Calculated properties

crystal, space group, functional, result, observed
CaRh6Si3As, P-6m2, the RPA on formation and cohesion (on r2SCAN's orbitals), cohesive energy in the random-phase approximation 5.47 eV atom⁻¹, -
Rh2FeSn, I4/mmm, the RPA on formation and cohesion (on r2SCAN's orbitals), cohesive energy in the random-phase approximation 5.15 eV atom⁻¹, -
jadeite (NaAlSi2O6), C2/c, the RPA on formation and cohesion (on r2SCAN's orbitals), cohesive energy in the random-phase approximation 5.86 eV atom⁻¹; ΔE_f^RPA -3.07 eV atom⁻¹, "formation enthalpy = -3030.9 kJ/mol (jadeite, 298 K)"
Li₂SrSiSe₄, I4̄2m, the RPA on formation and cohesion (on r2SCAN's orbitals), cohesive energy in the random-phase approximation 3.69 eV atom⁻¹; ΔE_f^RPA -1.40 eV atom⁻¹, -
BaHg, Pm-3m, the RPA on formation and cohesion (on r2SCAN's orbitals), cohesive energy in the random-phase approximation 1.66 eV atom⁻¹, -
cubic cadmium(II) selenide, F4̄3m, the RPA on formation and cohesion (on r2SCAN's orbitals), cohesive energy in the random-phase approximation 2.42 eV atom⁻¹; ΔE_f^RPA -0.73 eV atom⁻¹, "CdSe (P63mc): cohesive energy = 484 kJ/mol (heats of formation), formation enthalpy = -136 kJ/mol"
NbRuBe₄, F4̄3m, the RPA on formation and cohesion (on r2SCAN's orbitals), cohesive energy in the random-phase approximation 4.80 eV atom⁻¹; ΔE_f^RPA -0.414 eV atom⁻¹, -
PdRhO2, R-3m, the RPA on formation and cohesion (on r2SCAN's orbitals), cohesive energy in the random-phase approximation 4.21 eV atom⁻¹; ΔE_f^RPA -0.67 eV atom⁻¹, -
Na₅Hf₂F₁₃, C2/m, the RPA on formation and cohesion (on r2SCAN's orbitals), cohesive energy in the random-phase approximation 4.90 eV atom⁻¹; ΔE_f^RPA -3.54 eV atom⁻¹, -
Al₅O₃N₃, Pmm2, the RPA on formation and cohesion (on r2SCAN's orbitals), cohesive energy in the random-phase approximation 5.74 eV atom⁻¹; ΔE_f^RPA -2.30 eV atom⁻¹, -
Y₄Rh₇As₆, Im3̄m, the RPA on formation and cohesion (on r2SCAN's orbitals), cohesive energy in the random-phase approximation 5.41 eV atom⁻¹, -
Mg₂InSbO₆, R3, the RPA on formation and cohesion (on r2SCAN's orbitals), cohesive energy in the random-phase approximation 4.56 eV atom⁻¹, -
BeAl2SiN4, I-42m, the RPA on formation and cohesion (on r2SCAN's orbitals), cohesive energy in the random-phase approximation 5.58 eV atom⁻¹; ΔE_f^RPA -1.43 eV atom⁻¹, -
Sc3Pb, I4/mmm, the RPA on formation and cohesion (on r2SCAN's orbitals), cohesive energy in the random-phase approximation 4.02 eV atom⁻¹; ΔE_f^RPA -0.314 eV atom⁻¹, -
CsCl-type YRh, -, the RPA on formation and cohesion (on r2SCAN's orbitals), cohesive energy in the random-phase approximation 5.85 eV atom⁻¹; ΔE_f^RPA -0.89 eV atom⁻¹, "formation enthalpy = -152.2 kJ/mol (powder, direct synthesis calorimetry at 1473 K)"
elemental silicon, -, the RPA on formation and cohesion (on r2SCAN's orbitals), cohesive energy in the random-phase approximation 4.46 eV atom⁻¹; ΔE_f^RPA 0.00 eV atom⁻¹, "cohesive energy = 4.66 eV per atom (diamond, 0 K)"